Computed values

1. tetragonal Cu4AgAl5 (space group P4/mmm), ε_[110] = +2.4%, uniaxial: PBEsol (remark: doubtful: the cells may differ in a second way, such as a distortion that only some of them made, so their differences needn't come from the stated change) strain energy 0.967 meV/atom, σ (uniaxial, tension positive) 1.392 GPa
2. Ag2Au6InSb (space group C2): OFR2 (remark: doubtful: it includes the strain energy of another functional's geometry) E_f -0.05 eV atom⁻¹
3. Ti2InSi (space group P4/mmm), on the lattice of Ti2InGa: AM05 N(E) within ~0.2 eV of E_F 0.638 states/eV per atom, mean Fermi velocity ⟨v_F⟩ 3.181 10⁵ m/s
4. orthorhombic C2H6IP (space group Pbca): HSE06+D3 calculated minimum direct band gap 4.083 eV
5. tetragonal Ti3Mo5 (space group P4/mmm): PET-MAD-S 1.6 (machine-learned potential) elastic-constant Debye temperature T_D 346.3 K
6. rhombohedral Fe3PtSi4 (space group R3): LDA max. atomic spin moment m_s 0.668 μ_B
7. Ti2IrAl5 (space group C2/m): HISS N(E) within ~0.2 eV of E_F 0.295 states/eV per atom, G_H 81.23 GPa, Young's modulus (Voigt–Reuss–Hill average) 205.9 GPa, polycrystalline Poisson's ratio ν (Hill average) 0.267, polycrystalline longitudinal sound velocity 6.639 km s⁻¹, v_t (polycrystal) 3.742 km s⁻¹
8. NiAu8 (space group I4/mmm): PBEsol N(E) within ~0.2 eV of E_F 0.397 states/eV per atom
9. monoclinic C18H12N2Se2 (space group C2): r²SCAN+D3(BJ) E_f 0.05 eV atom⁻¹
10. tetragonal FeGa3 (space group P42/mnm), ε_[100] = +0.75%, uniaxial: MACE-MPA-0+D3(BJ) (machine-learned potential) mean atomic volume 15.3 A^3/atom; vs measured: unstrained FeGa3 (P42/mnm): volume 16.12 Å³/atom (diffraction)
11. monoclinic HfZrSTeSe2 (space group Pm), biaxially strained by -0.75% in the (100) plane: r²SCAN+D3(BJ) strain energy 1.351 meV/atom, ⟨σ_∥⟩ (tension positive) -1.008 GPa
12. monoclinic C (space group C2/m), under uniaxial strain of +1% in the [100] direction, other dimensions fixed: mBJ direction-averaged hole mass m_h (harmonic mean) 0.548 m0; vs measured: unstrained C (diamond, Fd-3m): hole mass 1.1 m_e (300 K)